chalcopyrite CaGeN2(110) surface; r2SCAN+rVV10; electron affinity χ from a semilocal functional: 1.04 eV; semi-local DFT ionization potential (IP): 4.56 eV
Cl1 S1 Sr1 [No. 71]; r2SCAN+rVV10; mass density: 3.17 g/cm3; E_compound − E_competing phases: 18 meV per atom; E_coh: 4.39 eV per atom
In1 K1 Te2 [No. 140]; r2SCAN+rVV10; mass density: 4.98 g/cm3; E_compound − E_competing phases: -91 meV per atom; E_coh: 3.01 eV per atom
Be1 Ru3 V2(001) surface [No. 123]; r2SCAN; O adsorption energy (r2SCAN): -1.311 eV
In15 S8 Se16 Tc1 [No. 1]; r2SCAN+rVV10 (remark: the magnetic order is undecided); net magnetic moment μ: 0.10 μB/atom
BaBe2Si2O7 [Pmn21], (010) surface; r2SCAN (remark: about 0.6 eV less on a face of like energy); electron affinity χ from a semilocal functional: 0.32 eV; semi-local DFT ionization potential (IP): 6.94 eV
Pt6AlSn [P4/mmm], (112) surface; r2SCAN; E_surf: 1.64 J m⁻²
As4 Li7 V1 [No. 137]; r2SCAN; net magnetic moment μ: 0.00 μB/atom
N6 W5 [No. 193]; r2SCAN; B0: 353 GPa
Au4 Cr1(121) surface [No. 87]; the study of adsorption in BEEF-vdW (on RPBE's structures); BEEF-vdW ensemble spread of the H* binding energy: 0.16 eV; BEEF-vdW ensemble spread of the N* binding energy: 0.36 eV; BEEF-vdW ensemble standard deviation of E_ads(H) − E_ads(N): 0.30 eV
As2 Nb1 [No. 12]; r2SCAN; shear modulus: 97 GPa; elastic modulus: 235 GPa
Al1 Ga1 O4 Zn1 [No. 95]; r2SCAN; cell volume per atom: 9.9 Å³/atom
B1 K2 Na1 P2 [No. 12]; r2SCAN; net magnetic moment μ: 0.00 μB/atom
Ga2 S2 Te1 [No. 9]; HSE06; calculated band gap: 1.51 eV
CoSi3P3 [P21]; r2SCAN; ΔEf: -0.32 eV per atom
Ti3Al [P63/mmc]; r2SCAN+rVV10; B0: 123 GPa [experiment: bulk modulus = 113 GPa]